Crystal, Space group, Functional, Volume [Å³/atom], lab value
CdFe2O4 spinel ferrite, -, r2SCAN, 11.8, -
chalcopyrite MgSnAs2, I-42d, r2SCAN, 27.7, -
Mo2S3 (molybdenum sesquisulfide), P21/m, r2SCAN, 16.7, volume = 16.48 Å³/atom (diffraction)
Cu3InTe4, P3m1, r2SCAN, 27.8, -
Sc2FeAl4Si2, I4/mmm, r2SCAN, 16.6, -
TiNiIr2, P4/mmm, r2SCAN, 13.4, -
Mg2CdZn2Te5, I-4m2, r2SCAN, 31.9, -
ZnInAsTe, R3m, r²SCAN+rVV10, 28.2, -
HgAs2O6, P-31m, r2SCAN, 11.5, "volume = 11.28 Å³/atom (293 K, diffraction)"
Sc5BSe4, R-3m, r²SCAN+rVV10, 19.2, -
TbMn2Ge2, I4/mmm, r2SCAN, 18.1, -
TiWB3, Cmcm, r2SCAN, 9.2, -
K2SnS3, P-1, r2SCAN, 30.2, -
Sc4TiNi5, P4/mmm, r2SCAN, 15.2, -
LiSc3Ru2, P4/mmm, r2SCAN, 18.8, -
Ba8CuIn2, C2/m, r²SCAN+rVV10, 43.4, -
BaNb5O8, P4/m, r2SCAN, 12.9, -
Mg2PtSi, P63/mmc, r2SCAN, 16.9, volume = 16.73 Å³/atom (diffraction)
ZrSnO4, Cmmm, HSEsol, 12.2, -
NaC10NF14, P-1, r2SCAN, 12.1, "volume = 11.76 Å³/atom (100 K, diffraction)"
PtS2, R-3m, r²SCAN+rVV10, 19.9, PtS2 (P-3m1): volume = 18.26 Å³/atom (diffraction)
alumotantite (aluminum tantalate), -, r2SCAN, 10.0, volume = 10.06 Å³/atom (diffraction)
Ti3Nb3Sn2, R32, r2SCAN, 18.3, -
Y6WO12, R-3, r²SCAN+rVV10, 13.4, volume = 13.45 Å³/atom (diffraction)
Bi2MgSnO6, R3, HSEsol, 13.0, -
As2S5 (arsenic pentasulfide), Fdd2, r²SCAN+rVV10, 28.2, -
Na2MnGeO4, Pc, r²SCAN+U, 13.9, -
spinel ZnGa2O4, Fd-3m, r²SCAN+rVV10, 10.2, -
Sr2CaRh, Cmcm, LDA, 31.5, -
Bi2Si2O7, C2/m, r²SCANh, 13.8, -
Nb5CuSn3, P63/mcm, r2SCAN, 18.3, -
MgZnO2, Pna21, HSE06, 11.9, -